First-principles data

GeSi in Pmma was studied in GW (G0W0@PBE), where its computed lowest direct band-gap energy E_dir equals 1.115 eV. cubic BaO₃Sn was studied in GW (G0W0@PBE), where its computed lowest direct band-gap energy E_dir equals 3.072 eV. In the lab, it shows a smallest direct gap of 3.57 eV (cubic perovskite, single crystal, 300 K, STEM-EELS).